First-principles data

27R-carborundum (uniaxially strained by +1.2% along [1$\bar{1}$00]) was studied in CHGNet 0.3.0 (machine-learned potential), where its energy relative to the unstrained structure equals 0.699 meV per atom and its uniaxial stress σ (positive in tension) equals 1.751 GPa.
ordered Si$_{0.25}$Ge$_{0.75}$C (P$\bar{4}$3m, no. 215) ((111) plane strained biaxially by -3%) was studied in PBEsol, where its cell volume per atom equals 10.9 Å³/atom.
CSi7 (P-43m) was studied in r²SCAN+rVV10 (remark: doubtful), where its density of electronic states g(E) within roughly 0.2 eV on either side of the Fermi level equals 0.030 states/eV per atom.
Within LAK, GeSi9 (Cm) (+1% uniaxial strain along [010]) is found to have a m$_{h}$* (harmonic average over directions) of 0.226 m0.
NaLaSn2O6 (Imm2) was studied in PBEsol, where its average electron effective mass equals 0.41 m0.
VWO5 (Pmn21) (spins ferromagnetic) was studied in PBEsol (remark: doubtful), where its density of electronic states g(E) within roughly 0.4 eV on either side of the Fermi level equals 0.256 states/eV per atom and its spin polarization around the Fermi energy equals 63.40 %.
Within LDA, MnP-type iridium monosilicide is found to have a density of electronic states g(E) within roughly 0.4 eV on either side of the Fermi level of 0.364 states/eV per atom.
Within rev-vdW-DF2, sphalerite zinc telluride is found to have a ν$_{VRH}$ of 0.300, a polycrystalline longitudinal sound velocity of 3.659 km s⁻¹, a transverse elastic wave velocity in the polycrystal of 1.957 km s⁻¹ and a Debye temperature from elastic constants of 210.6 K. Experimentally, it has a Poisson's ratio of 0.3, a longitudinal speed of sound of 3.8 km/s (298 K) and a Debye temperature of 225 K (from low-temperature elastic constants, on a single crystal).
Within AM05, cubic hafnium(IV) oxide is found to have a m$_{h}$* (harmonic average over directions) of 0.706 m0.
Al$_{3}$PAs$_{2}$ (P3m1, no. 156) (at 1 GPa) was studied in PBEsol, where its unit cell dimension a equals 3.950 Å, its unit-cell edge length c equals 9.677 Å, its ρ equals 3.324 g/cc, its mean nearest-neighbour distance equals 2.403 Å, its shortest As–X distance (X in the first shell) equals 2.431 Å and its distance from As to its farthest first-shell neighbor equals 2.448 Å.
Li$_{8}$WO$_{6}$ (R$\bar{3}$, no. 148) ((0001) plane strained biaxially by +1.5%) was studied in r2SCAN (remark: doubtful), where its density of electronic states g(E) within roughly 0.4 eV on either side of the Fermi level equals 0.441 states/eV per atom.
Ga$_{5}$AlSb$_{6}$ (Cm, no. 8) was studied in PET-OMat-S (machine-learned potential), where its lowest optical-branch frequency at the BZ center (negative for an imaginary mode) equals 42.33 cm^-1.
In$_{2}$GaAsSb$_{2}$ (P3m1, no. 156) was studied in optB88-vdW, where its formation energy from the elements equals -0.14 eV per atom.
Within PBE, ordered GaP$_{0.8}$As$_{0.2}$ (R3m, no. 160) is found to have a formation energy from the elements of -0.41 eV per atom.
Within PBEsol, ordered In$_{0.5}$Ga$_{0.5}$P$_{0.5}$As$_{0.5}$ (R3m, no. 160) is found to have a lowest optical-branch frequency at the BZ center (negative for an imaginary mode) of 54.32 cm^-1.
Within Tersoff (force field), ordered Ge$_{0.2}$Si$_{0.8}$ (R$\bar{3}$m, no. 166) (uniaxially strained by -0.75% along [1$\bar{1}$00]) is found to have an energy relative to the unstrained structure of 0.496 meV per atom and a uniaxial stress σ (positive in tension) of -1.043 GPa.
La$_{4}$Y$_{2}$O$_{9}$ (C2/m, no. 12) ((001) plane strained biaxially by +3%) was studied in PBE (remark: doubtful), where its m$_{h}$* (harmonic average over directions) equals 3.965 m0.
Hf$_{2}$NbTiO$_{8}$ (P$\bar{4}$2m, no. 111) ((001) plane strained biaxially by +0.75%) was studied in PBEsol (remark: doubtful: the cells may be in different spin or electronic states, so their differences needn't come from the stated change), where its energy relative to the unstrained structure equals 1.036 meV per atom and its avg. in-plane stress (+ = tension) equals 3.235 GPa.
Within PBEsol, GaInO$_{3}$ (R32, no. 155) is found to have a cell volume per atom of 11.2 Å³/atom. In the lab, GaInO3 (P63/mmc) shows a volume of 11.42 Å³/atom (diffraction).
Within PBEsol, MoRuSi (F-43m) is found to have a density of electronic states g(E) within roughly 0.2 eV on either side of the Fermi level of 0.177 states/eV per atom and an avg. Fermi velocity v$_{F}$ of 3.628 10⁵ m/s.
GaBNP (P3m1, no. 156) was studied in PBE, where its cell volume per atom equals 12.0 Å³/atom.
LuYGa2O6 (Imm2) (on the lattice of LuYAl2O6) was studied in PBEsol (remark: without LO-TO splitting), where its highest optical phonon frequency at Γ equals 806 cm^-1.
C$_{4}$Si (R$\bar{3}$m, no. 166) was studied in PET-OMat-S (machine-learned potential), where its compression modulus equals 279 GPa.
zinc-blende CdTe (F-43m) (on the lattice of HgTe) was studied in PBEsol, where its average electron effective mass equals 0.05 m0. When unstrained CdTe (zincblende, F-43m) is measured, the electron mass is 0.11 m_e (300 K).
MgZn2O3 (I-4m2) (+1.2% biaxial strain in the (001) plane) was studied in vdW-DF-C09 (remark: without LO-TO splitting), where its highest optical phonon frequency at Γ equals 586 cm^-1.
B2 RuAl (Pm-3m) was studied in r2SCAN, where its density of electronic states g(E) within roughly 0.2 eV on either side of the Fermi level equals 0.773 states/eV per atom and its avg. Fermi velocity v$_{F}$ equals 5.695 10⁵ m/s.
rutile tin(IV) oxide (P4$_{2}$/mnm, no. 136) was studied in PBE+D3, where its average electron effective mass equals 0.17 m0. As measured, it has an electron mass of 0.3 m_e (density-of-states).
Within HSE06, Nd2NiO4 (I4/mmm) (remark: not the ground state) is found to have a net magnetization of 1.14 μB/atom.
platinum dialuminide (I4/mmm, no. 139) ((001) plane strained biaxially by -1%) was studied in LDA, where its density of electronic states g(E) within roughly 0.2 eV on either side of the Fermi level equals 0.237 states/eV per atom and its avg. Fermi velocity v$_{F}$ equals 9.734 10⁵ m/s.
Within r2SCAN, Zr$_{2}$Au (I4/mmm, no. 139) (remark: without LO-TO splitting) is found to have a highest optical phonon frequency at Γ of 216 cm^-1.
Within PBEsol, MgInS2I (P2/m) is found to have a formation energy from the elements of -0.73 eV per atom.
InAlN2 (P3m1) (+1.5% uniaxial strain along [0001]) was studied in MACE-MPA-0 (machine-learned potential), where its energy relative to the unstrained structure equals 2.334 meV per atom and its uniaxial stress σ (positive in tension) equals 3.810 GPa.